## SnO2 in P63mc, +4.5% biaxial strain in the (0001) plane, other dimensions held
PBE+D3(BJ) results
remark: doubtful
calculated electronic band gap: 0.90 eV
observed: unstrained SnO2 (tetragonal, P42/mnm): band gap 3.6 eV

## MnP-type PdGe, (010) biaxial strain, ε = +1%
PBEsol results
longest Pd–X distance (X = first-shell neighbor): 2.981 Å
strain perpendicular to the (010) plane: -1.666 %

## Ba-122 (BaFe2As2)
SevenNet-l3i5 (machine-learned potential) results
mean atomic volume: 20.1 Å^3/atom
observed: volume 20.43 Å³/atom (293 K, diffraction)

## SnPbF8, sheet
PW91 results
E_vac − E_VBM: 10.44 eV

## CdZnTe2 in P3m1, +1.5% biaxial strain in the (0001) plane
HSE06@PBE results
calculated electronic band gap: 1.32 eV

## MgMnS2 in Cm, No. 8
PET-OMat-S (machine-learned potential) results
remark: not the ground state
E_f: -0.86 eV/atom

## AgP2 in P21/c, No. 14
PBE results
mean atomic volume: 19.3 Å^3/atom
observed: volume 18.76 Å³/atom (diffraction)

## ordered W0.5Mo0.5Se2, 2D form, +3.6% in-plane uniaxial strain perpendicular to the shortest lattice vector, other dimensions fixed
PBEsol results
CBM depth below vacuum: 3.93 eV

## AgAuCl2 in R-3m, No. 166
PBEsol results
remark: without LO-TO splitting
highest-frequency Γ mode without LO–TO splitting: 192 1/cm

## cubic ReO3 in Pm-3m
optB88-vdW results
remark: doubtful
electronic density of states near the Fermi level (within about 0.2 eV): 0.222 states/eV per atom

## Rb2CuMnF6 in Fm-3m
PBE+U results
magnetic moment per atom: 0.40 Bohr magnetons per atom

## FeNiO2 in C2/m, No. 12, +1% uniaxial deformation along [010], cell otherwise fixed
PBEsol results
magnetic moment per atom: 0.00 Bohr magnetons per atom

## ordered AlP0.375As0.625 in Pm, No. 6, -2.4% [001] uniaxial strain
PBEsol results
lowest ω_opt(Γ) (< 0 if imaginary): 59.18 1/cm

## rock-salt MgS
PBEsol results
εs: 14.8
observed: static permittivity 11 (rock salt)

## MgAuP in P-62m
WC results
remark: doubtful: it includes the strain energy of another functional's geometry
E_f: -0.34 eV/atom

## WRu3O8 in Pmmm, No. 47, (001) biaxial strain, ε = -0.5%
r2SCAN results
mean atomic volume: 10.6 Å^3/atom

## ZrS2, 2D form, strained +1.5% along both in-plane axes
SevenNet-l3i5 (machine-learned potential) results
remark: without LO-TO splitting
highest-frequency Γ mode without LO–TO splitting: 343 1/cm

## α-Ti in P63/mmc, No. 194, +1.5% [1-100] uniaxial strain
PET-OMAD-S (machine-learned potential) results
lowest ω_opt(Γ) (< 0 if imaginary): 114.4 1/cm

## Sn2GeSeTe2 in P3m1, No. 156
PBE results
hole conductivity effective mass (directional harmonic mean): 0.148 mₑ

## wurtzite AlP in P63mc, -3.6% biaxial strain in the (11-20) plane, other dimensions held
WC results
lowest ω_opt(Γ) (< 0 if imaginary): 79.93 1/cm

## Sc4YN5 in Immm, No. 71
r2SCAN+rVV10 results
E_f: -2.18 eV/atom

## La2TiInO6 in P4/mmm
LAK results
N(EF): 0.377 states/eV per atom

## GeSi3O8 in C2/m
GW (G0W0@PBE) results
calculated electronic band gap: 6.59 eV

## InAu2Sb3 in P3m1
PET-OMat-S (machine-learned potential) results
lowest ω_opt(Γ) (< 0 if imaginary): -27.16 1/cm